Task: estimate the r2SCAN meta-GGA result for Au4 Ba1 Sn2 Sr3 in C2, no. 5.
Answer: atomic volume 28.2 Å3/atom

Task: estimate the PET-OMAD-S (machine-learned potential) result for Cu3VS3Te in R3m.
Answer: atomic volume 20.0 Å3/atom

Q: What does DFT (PBEsol) give for Ga1 La1 Si1 Y1 in Amm2, no. 38?
A: The atomic volume is 24.0 Å3/atom.

Q: What does PET-OMAD-S (machine-learned potential) give for Pb2 S3 Sn1 in P3̄m1, no. 164?
A: The atomic volume is 25.0 Å3/atom.

Task: estimate the SCAN result for Ga1 Li1 Pd1 Zr1 in F4̄3m, no. 216.
Answer: atomic volume 15.5 Å3/atom

Task: estimate the DFT (PBEsol) result for Al3Ga2PAs4 in Imm2.
Answer: atomic volume 22.3 Å3/atom

Q: What does r2SCAN+D3(BJ) give for Ga2 Mg1 Sr1 Zn1 in I4̄m2, no. 119 (P = 1 GPa)?
A: The atomic volume is 21.0 Å3/atom.

Q: What does rigid-ion Morse (force field) give for NiAs-type BaO in P63/mmc (-3% biaxial strain in the (11-20) plane)?
A: The atomic volume is 20.3 Å3/atom.

Q: What does HISS give for PbSn4SeTe4 in I4mm?
A: The atomic volume is 32.0 Å3/atom.

Task: estimate the EAM (force field) result for Ni1 Pd2 Ti1 in P4/mmm, no. 123.
Answer: atomic volume 14.8 Å3/atom

Task: estimate the DFT-LDA result for Ca1 Hg3 La2 in P4/mmm, no. 123.
Answer: atomic volume 26.5 Å3/atom

Q: What does SCAN+rVV10 give for Mg2BeHgTe4 in P-42m?
A: The atomic volume is 30.3 Å3/atom.

Experimentally, LuBO3 (R-3c) has a volume of 11.31 Å³/atom (diffraction).
Q: What does TM give for calcite lutetium borate in R3̄c, no. 167?
A: The atomic volume is 11.4 Å3/atom.

Q: What does optPBE-vdW give for Ni1 Pt2 Ti1 in P4/mmm, no. 123?
A: The atomic volume is 14.4 Å3/atom.

Q: What does MACE-MPA-0 (machine-learned potential) give for Ba1 Ga2 Mg1 Zn1 in F222, no. 22?
A: The atomic volume is 24.5 Å3/atom.

Task: estimate the DFT (PBEsol) result for NH4At in Imm2.
Answer: atomic volume 16.9 Å3/atom

Q: What does DFT (PBEsol) give for Ge1 Pd5 Si4 in P4/mmm, no. 123?
A: The atomic volume is 14.3 Å3/atom.

Task: estimate the r2SCAN meta-GGA result for Ba2 Cd3 Ge4 Mg1 in C222, no. 21 ((001) plane strained biaxially by +0.5%).
Answer: atomic volume 25.1 Å3/atom

Q: What does HSE06 hybrid DFT give for Cu1 In3 Y1 in Fmm2, no. 42?
A: The atomic volume is 22.8 Å3/atom.

Experiment gives WCo3 (P63/mmc) a volume of 11.69 Å³/atom (diffraction).
Q: What does DFT (PBEsol) give for chi-WCo₃?
A: The atomic volume is 11.1 Å3/atom.

Q: What does DFT (PBEsol) give for Ba3 La1 in Pmm2, no. 25?
A: The atomic volume is 48.8 Å3/atom.

Q: What does optB88-vdW give for Al1 Sr1 Zn3 in I4mm, no. 107?
A: The atomic volume is 20.6 Å3/atom.

Q: What does AM05 give for CdZnSi2Sb4 in I-4?
A: The atomic volume is 28.7 Å3/atom.

Q: What does MACE-MPA-0 (machine-learned potential) give for K1 Rh1 S2 in P3̄m1, no. 164?
A: The atomic volume is 21.4 Å3/atom.